First-principles data

With PET-OMat-S (machine-learned potential), we obtain for TaTi3O8 (Cmmm) (remark: without LO-TO splitting) an ω_max(Γ) of 731 cm^-1.
Calculations on In2 S1 Se1 (P-6m2) with PET-OMat-S+D3(BJ) (machine-learned potential) (remark: without LO-TO splitting) yield an ω_max(Γ) of 269 cm^-1.
With SevenNet-l3i5 (machine-learned potential), we obtain for O6 Sn1 Ti2 (C222) (remark: without LO-TO splitting) an ω_max(Γ) of 944 cm^-1.
With MACE-MPA-0 (machine-learned potential), we obtain for ZrNb2CN2 (Immm) (remark: without LO-TO splitting) an ω_max(Γ) of 536 cm^-1.
With PBEsol, we obtain for RuNiAl2 (P4/mmm) (+2% biaxial strain in the (001) plane) (remark: without LO-TO splitting) an ω_max(Γ) of 398 cm^-1.
Calculations on Al1 In1 O3 (P63/mmc) (+1% equibiaxial strain in (10-10)) with PBE (remark: without LO-TO splitting) yield an ω_max(Γ) of 715 cm^-1.
With SevenNet-l3i5 (machine-learned potential), we obtain for Al2 Bi1 P1 (R-3m) (remark: without LO-TO splitting) an ω_max(Γ) of 277 cm^-1.
Calculations on Bi1 Br6 Cu1 K2 (Fm-3m) (under 2 GPa pressure) with PBE (remark: without LO-TO splitting) yield an ω_max(Γ) of 193 cm^-1.
Calculations on C1 Hf3 N2 (Immm) with PET-OMat-S (machine-learned potential) (remark: without LO-TO splitting) yield an ω_max(Γ) of 603 cm^-1.
Calculations on Cl1 Pb1 Sb1 Sn1 (R3m) (-1% equibiaxial strain in (0001)) with PBEsol (remark: without LO-TO splitting) yield an ω_max(Γ) of 135 cm^-1.
Calculations on CuAlO2 (I-42d) with rigid-ion Morse (force field) (remark: without LO-TO splitting) yield an ω_max(Γ) of 804 cm^-1. In the lab, CuAlO2 (delafossite, R-3m) shows a highest zone-centre phonon of 767 cm⁻¹ (powder, Raman spectroscopy).
Calculations on Bi3 S6 Sb1 (R-3m) with MACE-MPA-0+D3(BJ) (machine-learned potential) (remark: without LO-TO splitting) yield an ω_max(Γ) of 275 cm^-1.
Calculations on an isolated sheet of S2 Ta1 (biaxial in-plane strain ε = +1%) with PET-OMat-S (machine-learned potential) (remark: without LO-TO splitting) yield an ω_max(Γ) of 390 cm^-1.
With rVV10, we obtain for Mo1 Se2 Te2 W1 (P-6m2) (+0.75% [1-100] uniaxial strain) (remark: without LO-TO splitting) an ω_max(Γ) of 277 cm^-1.
With PET-OMat-S (machine-learned potential), we obtain for C2 Ta1 Ti3 (P63/mmc) (remark: without LO-TO splitting) an ω_max(Γ) of 651 cm^-1.
With PET-OMat-S (machine-learned potential), we obtain for Ge1 In1 Sb1 Te4 (I-4m2) (remark: without LO-TO splitting) an ω_max(Γ) of 119 cm^-1.
Calculations on Al2 S4 Zn1 (Fd-3m) with SevenNet-0+D3(BJ) (machine-learned potential) (remark: without LO-TO splitting) yield an ω_max(Γ) of 440 cm^-1.
Calculations on rock-salt ZrN (Fm-3m) (+1.5% uniaxial strain along [001]) with PET-OMAD-S (machine-learned potential) (remark: without LO-TO splitting) yield an ω_max(Γ) of 501 cm^-1.
Calculations on S1 Se3 Zn4 (Pm-3m) with CHGNet 0.3.0 (machine-learned potential) (remark: without LO-TO splitting) yield an ω_max(Γ) of 120 cm^-1.
Calculations on a sheet of Ga2TeSe (+3% uniaxial strain along a shortest lattice vector) with PET-OMat-S+D3(BJ) (machine-learned potential) (remark: without LO-TO splitting) yield an ω_max(Γ) of 283 cm^-1.
Calculations on O6 Si2 Sn1 (C2/c) (+0.5% equibiaxial strain in (100)) with PBEsol (remark: without LO-TO splitting) yield an ω_max(Γ) of 1086 cm^-1.
Calculations on ScNbH2 (Pmmm) (+1.6% uniaxial strain along [100]) with MACE-MPA-0 (machine-learned potential) (remark: without LO-TO splitting) yield an ω_max(Γ) of 1347 cm^-1.
Calculations on Ba1 Ca1 O6 Ru2 (Imm2) with SevenNet-0 (machine-learned potential) (remark: without LO-TO splitting) yield an ω_max(Γ) of 511 cm^-1.
Calculations on CaPd2ZrSn2 (R3m) with SevenNet-l3i5 (machine-learned potential) (remark: without LO-TO splitting) yield an ω_max(Γ) of 181 cm^-1.